ZnAgCu₂ (P4mm); DFT (r2SCAN); volume per atom: 13.5 Å^3/atom
Zn₃Se₂Te (C222); Stillinger-Weber (force field); volume per atom: 24.8 Å^3/atom
InAl4AsSb4 (R3m), +0.75% uniaxial strain along [11-20]; CHGNet 0.3.0 (machine-learned potential); volume per atom: 29.5 Å^3/atom
BaAu2TiTe4 (I222); hybrid DFT (HSE06); volume per atom: 34.1 Å^3/atom
Sn2Ge3 (R3m); DFT-PBEsol; volume per atom: 27.5 Å^3/atom
NbP₂ (C2/m); hybrid DFT (HSE06); volume per atom: 15.7 Å^3/atom
hexagonal Y₂O₃ (P3̄m1), +2.4% isotropic strain within the (0001) plane; PET-MAD-S 1.6 (machine-learned potential); volume per atom: 13.9 Å^3/atom [experiment: unstrained Y2O3 (Ia-3): volume = 14.81 Å³/atom (diffraction)]
CdZnSeTe (Pmm2); DFT (r2SCAN); volume per atom: 28.6 Å^3/atom
Cd2SSe (I41/amd); hybrid DFT (HSE06); volume per atom: 21.6 Å^3/atom
BiAsSe3 (R3m), at 2 GPa; sX-LDA; volume per atom: 23.6 Å^3/atom
Ba2SrRuO6 (R-3); hybrid DFT (HSE06) (remark: not the ground state); volume per atom: 15.5 Å^3/atom
TaSi₅C₄Ge₂ (P3m1); DFT (r2SCAN); volume per atom: 13.7 Å^3/atom